DFT results

strontium magnesium sulfide (SrMgS2) (R-3m), under uniaxial strain of +2% in the [11-20] direction / PBE / volume per atom: 22.7 Å³/atom
hafnium vanadium nitride (Hf2V2N3) (R3m) / TPSS / calculated electronic band gap: 0.00 eV
cadmium gallium nitride (Cd3GaN) (Pm-3m) / r2SCAN / DOS near EF (about ±0.2 eV): 0.543 states/eV per atom
Al2SeS, sheet, +2% biaxial strain in its plane / PET-OMat-S (machine-learned potential) / energy difference ΔE with respect to the unstrained lattice: 6.779 meV atom⁻¹ / mean in-plane 2D stress (positive = tensile): 1.758 N/m
CdZnHf4O10 (Amm2), on the lattice of CdZnGe4O10 / r2SCAN / calculated electronic band gap: 4.10 eV
lutetium manganese sulfide (Lu2MnS4) (Fd-3m), under uniaxial strain of +1.5% in the [110] direction / PET-OMat-S+D3(BJ) (machine-learned potential) / energy difference ΔE with respect to the unstrained lattice: 1.046 meV atom⁻¹ / σ_uniaxial (tensile > 0): 0.901 GPa
Ag6GeCrS8 (Pm), +1% biaxial strain in the (010) plane / PET-OMAD-S (machine-learned potential) / volume per atom: 21.2 Å³/atom
Nb-W-Mo compound NbWMo2 (Fm-3m) / PBE (remark: doubtful: it includes the strain energy of another functional's geometry) / formation energy from the elements: -0.10 eV atom⁻¹
scandium aluminum nitride (ScAlN2) (R-3m), under uniaxial strain of +2% in the [11-20] direction / AM05 / mh* (harmonic average over directions): 0.474 m₀ / energy difference ΔE with respect to the unstrained lattice: 4.685 meV atom⁻¹ / σ_uniaxial (tensile > 0): 7.630 GPa
Co4Ge7Si (C2), under uniaxial strain of -0.75% in the [100] direction / LDA / DOS near EF (about ±0.4 eV): 0.433 states/eV per atom
potassium trisulfide (Cmc21) / PBEsol / length of lattice vector a: 7.164 Å / lattice constant b: 10.00 Å / unit-cell parameter c: 7.285 Å / density ρ: 2.219 g/cm3 / avg. NN distance rNN: 2.507 Å / minimum first-shell distance around K: 3.078 Å; vs measured: a = 7.309, b = 9.914, c = 7.473 Å (diffraction, on the paper's own axes), density = 2.12 g/cm³ (directly measured, not X-ray density)
bismuth gallium oxide (BiGaO3) (R-3c) / PBE / lowest optical phonon frequency at Γ (imaginary shown as negative): -144.7 cm^-1
La-Pd compound LaPd5 (P6/mmm), -3% equibiaxial strain in (0001) / PBE / volume per atom: 18.1 Å³/atom; vs measured: unstrained LaPd5 (P6/mmm): volume = 17.97 Å³/atom (diffraction)
indium monosulfide (P-6m2) / PBE+D3(BJ) / lowest optical phonon frequency at Γ (imaginary shown as negative): 21.80 cm^-1
AgCl (F-43m) / PBE+D3(BJ) (remark: doubtful) / mean high-frequency relative permittivity: 4.026 / n∞ (orientational average): 2.006; vs measured: AgCl (Fm-3m): refractive index = 1.978 (at 10500 nm, 297 K); AgCl (rocksalt, Fm-3m): electronic permittivity = 4.2
Ba2ZrSnO6 (P4/mmm) / LDA / volume per atom: 13.9 Å³/atom
hafnium scandium nitride (HfScN2) (P4/nmm) / PBEsol (remark: doubtful: it includes the strain energy of another functional's geometry) / formation energy from the elements: -2.09 eV atom⁻¹
TiSi2C3 (P3m1), -0.75% equibiaxial strain in (0001) / LDA / mh* (harmonic average over directions): 0.766 m₀ / energy difference ΔE with respect to the unstrained lattice: 1.847 meV atom⁻¹ / mean in-plane stress (negative in compression): -3.563 GPa
Sn4GeSi3 (Pm), under uniaxial strain of -1% in the [010] direction / r2SCAN / DOS near EF (about ±0.2 eV): 0.059 states/eV per atom
silver bifluoride (R-3m) / PBE+D4 / volume per atom: 14.4 Å³/atom
PtTaSe2Te2 (P2/m) / PBE (remark: doubtful: it includes the strain energy of another functional's geometry) / formation energy from the elements: -0.30 eV atom⁻¹
InGa3N4 (P3m1), on the lattice of InAl3N4 / PBE / avg. NN distance rNN: 1.939 Å / average distance from the Ga site to its 4 nearest neighbors: 1.947 Å
FeCsBO3 (P212121) / PBE+U / largest on-site spin moment: 3.740 μB
Nb-Mo-Ru compound Nb2MoRu9 (P4/mmm), -3% equibiaxial strain in (110) / PET-OMat-S (machine-learned potential) / energy difference ΔE with respect to the unstrained lattice: 44.55 meV atom⁻¹ / mean in-plane stress (negative in compression): -16.97 GPa